Calculated properties

SevenNet-0 (machine-learned potential) gives ordered Zn2Sn0.5Si0.5O4 (I-4, No. 82) (remark: without LO-TO splitting) a highest zone-center phonon of 821 cm-1.

PBE+D3(BJ) gives HfNCl (R-3m) (+1.6% biaxial strain in the (0001) plane) (remark: without LO-TO splitting) a highest zone-center phonon of 614 cm-1. Experiment gives unstrained HfNCl (R-3m) a highest zone-centre phonon of 633 cm⁻¹ (Raman spectroscopy).

DFT-PBEsol gives LiPd (P-6m2) (remark: without LO-TO splitting) a highest zone-center phonon of 417 cm-1.

PBE+D3(BJ) predicts that Ge3C (P3m1, No. 156) (remark: without LO-TO splitting) has a highest zone-center phonon of 637 cm-1.

MEAM (force field) gives hcp Ni (P63/mmc) (remark: without LO-TO splitting) a highest zone-center phonon of 309 cm-1.

MACE-MPA-0 (machine-learned potential) gives ordered Ga0.2Al0.8As0.8Sb0.2 (R3m, No. 160) (remark: without LO-TO splitting) a highest zone-center phonon of 339 cm-1.

MACE-MPA-0 (machine-learned potential) predicts that ordered Ca0.5Sr0.5HfO3 (P4/mmm, No. 123) (remark: without LO-TO splitting) has a highest zone-center phonon of 825 cm-1.

PET-OMat-S (machine-learned potential) predicts that AlCo2Ce2As (P4mm, No. 99) (remark: without LO-TO splitting) has a highest zone-center phonon of 309 cm-1.

PET-OMat-S (machine-learned potential) gives MgO (P42/mnm, No. 136) (on the lattice of ZnO) (remark: without LO-TO splitting) a highest zone-center phonon of 591 cm-1. In the lab, unstrained MgO (rocksalt, Fm-3m) shows a highest zone-centre phonon of 396 cm⁻¹ (single crystal, 300 K, infrared spectroscopic ellipsometry).

MACE-MPA-0 (machine-learned potential) gives Ti2LaNaS6 (Amm2, No. 38) (remark: without LO-TO splitting) a highest zone-center phonon of 371 cm-1.

rev-vdW-DF2 predicts that ordered Ge0.5Sn0.5S (P4mm, No. 99) (remark: without LO-TO splitting) has a highest zone-center phonon of 204 cm-1.

DFT-r2SCAN predicts that ZrN (P63/mmc, No. 194) (+0.8% biaxial strain in the (0001) plane) (remark: without LO-TO splitting) has a highest zone-center phonon of 622 cm-1.

PET-OMat-S (machine-learned potential) predicts that B2 IrAl (Pm-3m) (remark: without LO-TO splitting) has a highest zone-center phonon of 279 cm-1.

PET-OMat-S (machine-learned potential) gives ordered Cd0.5Zn0.5O (P3m1, No. 156) (remark: without LO-TO splitting) a highest zone-center phonon of 511 cm-1.

DFT-PBE predicts that ordered Ge0.5Sn0.5O2 (P-4m2, No. 115) (remark: without LO-TO splitting) has a highest zone-center phonon of 740 cm-1.

DFT-PBE predicts that KAg2SbS4 (I-42m) (remark: without LO-TO splitting) has a highest zone-center phonon of 351 cm-1.

rigid-ion Morse (force field) gives TiO2 (P3221, No. 154) (on the lattice of GeO2) (remark: without LO-TO splitting) a highest zone-center phonon of 942 cm-1. In experiments on unstrained TiO2 (rutile, P42/mnm), the highest zone-centre phonon is 826 cm⁻¹ (single crystal, B2g mode).

DFT-PBEsol predicts that ZnSiN2 (P3m1) (remark: without LO-TO splitting) has a highest zone-center phonon of 1003 cm-1.

PBE+D4 gives In2AlP2As (P3m1) (remark: without LO-TO splitting) a highest zone-center phonon of 377 cm-1.

DFT (LDA) predicts that NiAs2 (C2/c, No. 15) (remark: without LO-TO splitting) has a highest zone-center phonon of 335 cm-1.

PBE+D3(BJ) gives a two-dimensional (2D) nanosheet of GaTe (+0.75% biaxial strain in its plane) (remark: without LO-TO splitting) a highest zone-center phonon of 280 cm-1.

Stillinger-Weber (force field) gives a sheet of WMoS4 (+6% uniaxial strain in its plane, at right angles to a shortest lattice vector) (remark: without LO-TO splitting) a highest zone-center phonon of 496 cm-1.

DFT-PBEsol gives SnPbLi2Te4 (I-4, No. 82) (remark: without LO-TO splitting) a highest zone-center phonon of 331 cm-1.

CHGNet 0.3.0 (machine-learned potential) predicts that AlB2-type LuB2 (P6/mmm, No. 191) (remark: without LO-TO splitting) has a highest zone-center phonon of 459 cm-1.